Calculated properties

Compound & Space group & System & expt. & Theory & Result \\
\hline
Li2CuN & P-3m1 & - & - & DFT (r2SCAN) & E_compound − E_competing phases 27 meV per atom; electronic density of states at the Fermi level N(EF) 0.05 per eV per atom \\
melilite-type Sr2MgSi2O7 & - & - & volume = 13.81 Å³/atom (293 K, diffraction) & r2SCAN, at 300 K with vibrations & mean atomic volume at T = 300 K (r²SCAN, lattice vibrations included) 13.99 Å³/atom \\
NaSrSn & P63/mmc & - & - & r2SCAN+rVV10 & density 3.88 g/cm^3; E_compound − E_competing phases 113 meV per atom; cohesion energy 2.63 eV/atom; electronic density of states at the Fermi level N(EF) 0.81 per eV per atom \\
Li2Sc3O5 & C2/m & wavelength: 633, thickness: 200 & - & DFT-PBEsol & plasma energy (minimum over polarisation directions) 2.50 eV; photon-energy span of the optically clear window above the lowest-lying plasmon mode 2.78 eV; R(633 nm) 30 %; plasmonic quality factor −ε1/ε2 at 633 nm 0.00; CIELAB lightness 43; a* 23 \\
AgBr5Cl4 & P-4 & - & - & r2SCAN+rVV10 & V/N 29.2 Å³/atom \\
NaSnTeI & P4/nmm & - & - & r2SCAN+rVV10 & formation energy per atom -0.86 eV/atom \\
NaCu3Te2 & R-3m & - & - & DFT (r2SCAN) & density 6.29 g/cm^3; E_compound − E_competing phases 59 meV per atom; cohesion energy 3.17 eV/atom \\
LiBeB2N3 & Cm & - & - & DFT-PBE & V/N 9.9 Å³/atom \\